HSE gives K4BeAs2 (R-3m) a theoretical band gap of 1.55 eV. HSE06+D3 gives Bi4Te3S3 (R3m) a theoretical band gap of 0.56 eV. Measurements on Bi2Te1.5S1.5 (alloy, R-3m) find a band gap of 0.2 eV (ARPES at 10-80 K). r²SCAN gives ScSn3 (Pm-3m) a theoretical band gap of 0.00 eV. r2SCAN+D4 gives CuSbS3 (R-3) a theoretical band gap of 0.31 eV.